DFT results

Crystal  Space group  Case  Theory  Remark  Result  measured
SrIrGe$_{3}$  I4mm, no. 107  -0.75% uniaxial strain along [110]  DFT-r2SCAN  -  electronic DOS in a window of about ±0.2 eV centered on the Fermi energy 0.324 states/eV per atom; energy difference ΔE with respect to the unstrained lattice 0.456 meV per atom; applied uniaxial stress (σ > 0 for tension) -0.860 GPa  -
Sr$_{2}$NiTeO$_{6}$  Immm, no. 71  spins 120° spiral  DFT-HSE06  -  theoretical bandgap 3.37 eV  Sr2NiTeO6 (C2/m): optical gap = 3.97 eV (at room temperature, by diffuse reflectance, on a powder)
ZrVCu$_{2}$Sn$_{4}$  P4mm, no. 99  -  PET-OMat-S (machine-learned potential)  -  ΔH$_{f}$ -0.08 eV per atom  -
Mg$_{3}$CdBeSeTe$_{4}$  Cm, no. 8  -  MACE-MPA-0 (machine-learned potential)  -  ΔH$_{f}$ -0.71 eV per atom  -
LiCd$_{2}$GaSe$_{3}$S  P1, no. 1  -  DFT-PBEsol  -  ΔH$_{f}$ -0.73 eV per atom  -
Mn$_{6}$GaGe  P4/mmm, no. 123  -2% biaxial strain in the (100) plane  PET-OMat-S (machine-learned potential)  -  V/N 12.0 A^3/atom  -
VCr5Sn2  P-4m2  on the lattice of VMo5Sn2  DFT-PBEsol  doubtful  magnetic moment 0.17 μB/atom  -
TiSn$_{3}$S$_{8}$  P3m1, no. 156  -  MVS  doubtful  electron effective mass 0.51 m_e  -